* monoclinic InRuO<sub>4</sub> in No. 14: HSE06 calculated E<sub>g</sub>^dir 1.90 eV
* orthorhombic AgZnGaTe<sub>3</sub> in No. 20: HSE06 calculated E<sub>g</sub>^dir 1.37 eV, theoretical density 5.74 g/cm^3, formation energy with respect to competing phases 9 meV/atom
* tetragonal KMgBi in No. 129: HSE06 calculated E<sub>g</sub>^dir 0.98 eV; vs measured: band gap = 0.02 eV (single crystal, 5.2 K, scanning tunnelling spectroscopy)
* tetragonal Ag<sub>2</sub>HgGeTe<sub>4</sub> in No. 82: r²SCAN+rVV10 calculated E<sub>g</sub>^dir 0.10 eV
* orthorhombic Zn<sub>4</sub>MnSe<sub>4</sub>S in No. 44: HSE06 calculated E<sub>g</sub>^dir 2.69 eV, calculated E<sub>gap</sub> with SO coupling 2.63 eV
* Pb4GeTeS4 in R3m: HSE06 calculated E<sub>g</sub>^dir 0.88 eV
* cubic Tl<sub>4</sub>MgCl<sub>6</sub> in No. 229: HSE06 calculated E<sub>g</sub>^dir 3.71 eV, calculated E<sub>gap</sub> with SO coupling 3.48 eV
* monoclinic Ba<sub>3</sub>SnN in No. 14: HSE06 calculated E<sub>g</sub>^dir 0.45 eV, theoretical density 5.33 g/cm^3, formation energy with respect to competing phases 49 meV/atom
* tetragonal Ba<sub>2</sub>YTaO<sub>6</sub> (barium yttrium tantalate) in No. 87: HSE06 calculated E<sub>g</sub>^dir 5.11 eV, theoretical density 7.09 g/cm^3, formation energy with respect to competing phases -64 meV/atom; vs measured: Ba2YTaO6 (Fm-3m): band gap = 4.6 eV (powder, diffuse reflectance)
* rock-salt MgS in Fm-3m: HSE06 calculated E<sub>g</sub>^dir 4.89 eV
* orthorhombic BiTaO<sub>4</sub> (bismuth orthotantalate) in No. 60: HSE06 calculated E<sub>g</sub>^dir 4.20 eV, calculated E<sub>gap</sub> with SO coupling 3.37 eV; vs measured: BiTaO4 (P-1): band gap = 2.77 eV (powder, UV-visible diffuse reflectance)
* trigonal Li<sub>2</sub>TeCl<sub>6</sub> in No. 162: HSE06 calculated E<sub>g</sub>^dir 3.43 eV
* InGeS3 in R-3: HSE06 calculated E<sub>g</sub>^dir 2.71 eV
* Rb3Y(BO3)2 in Pnnm: HSE06 calculated E<sub>g</sub>^dir 4.85 eV, calculated E<sub>gap</sub> with SO coupling 4.85 eV
* monoclinic ordered MgSiAs<sub>1.5</sub>P<sub>0.5</sub> in No. 5: r²SCANh calculated E<sub>g</sub>^dir 1.96 eV, calculated E<sub>gap</sub> with SO coupling 1.93 eV, theoretical density 3.31 g/cm^3, formation energy with respect to competing phases 2 meV/atom
* orthorhombic BaUO<sub>4</sub> (barium monouranate) in No. 57: HSE06 calculated E<sub>g</sub>^dir 4.04 eV